DFT results

Calculations on CdHf4C2As (No. 187) with MACE-MPA-0 (machine-learned potential) yield a lowest zone-center optical phonon frequency (negative if imaginary) of 49.61 cm⁻¹.
With SevenNet-0 (machine-learned potential), we obtain for Y4Ce4Ba (No. 139) (remark: doubtful: it relaxed to a cell whose proportions differ from the given one's by over 8%) a single-crystal elastic constant C11 of 38.82 GPa, a single-crystal elastic constant C12 of 22.12 GPa, a single-crystal elastic constant C13 of 25.33 GPa, a single-crystal elastic constant C33 of 45.51 GPa and a single-crystal elastic constant C44 of 4.67 GPa.
With DD-RSH-CAM, we obtain for LiSb3O4Br2 (No. 38) (+1% (100) biaxial strain) a calculated E_g^dir of 3.869 eV.
With r2SCAN+rVV10, we obtain for NbTaO5 (No. 6) (external pressure of 5 GPa) a calculated VBM–CBM gap of 2.39 eV.
Calculations on CrV2Te6 (No. 12) with vdW-DF yield a total magnetic moment per atom of 0.54 Bohr magnetons per atom.
Calculations on orthorhombic aluminum tungstate with HSE06 hybrid DFT yield a calculated VBM–CBM gap of 6.12 eV.
Calculations on Al4Ru2PtCo (No. 99) with DFT (PBEsol) (remark: without LO-TO splitting) yield a highest-frequency Γ mode without LO–TO splitting of 388 cm⁻¹.
With DFT (PBEsol), we obtain for Ba7Y3O2 (Cmmm) a cell volume per atom of 35.3 Å3/atom.
With MACE-MPA-0 (machine-learned potential), we obtain for In2Al5As6P (R3m) a cell volume per atom of 24.6 Å3/atom.
With HSE06 hybrid DFT, we obtain for Sn4Se3SC4N4F4 (Pm) (-0.75% biaxial strain in the (001) plane) a calculated VBM–CBM gap of 3.33 eV.
With r2SCAN meta-GGA, we obtain for Cu4Mg2SiGeS6Se2 (No. 8) (external pressure of 15 GPa) an a-axis lattice constant of 9.339 Å, a length of lattice vector b of 7.703 Å, a c of 7.440 Å, a density of 4.678 g/cm³, a mean distance to the closest neighbouring atom of 2.171 Å and a smallest first-neighbour distance of magnesium of 2.313 Å.
With vdW-DF-C09, we obtain for WNb3S7Te (Pm) (+1.2% biaxial strain in the (001) plane) an electronic DOS in a window of about ±0.4 eV centered on the Fermi energy of 0.604 states/eV per atom.
Calculations on Co3NiAl2 (Cm) with HSE06 hybrid DFT (remark: doubtful) yield a cell volume per atom of 12.4 Å3/atom.
With SCAN, we obtain for CdPbS2 (No. 122) (remark: doubtful: it includes the strain energy of another functional's geometry) a formation enthalpy of -0.56 eV atom⁻¹.
With DFT (PBEsol), we obtain for Cd3S2Te (No. 8) (+3% (001) biaxial strain) a cell volume per atom of 28.6 Å3/atom.
With DFT-LDA, we obtain for 2H-aluminium phosphide (-0.75% (0001) biaxial strain) a static k value of 10.6. When unstrained AlP (F-43m) is measured, the static permittivity is 9.8 (compilation).